Ba3SrTa2O9 [P-3m1], (11-20)-plane biaxial strain: -1.6%; PET-MAD-S 1.6 (machine-learned potential); volume: 15.2 A^3/atom [observed: unstrained Ba3SrTa2O9 (P63/mmc): volume 16.34 Å³/atom (diffraction)]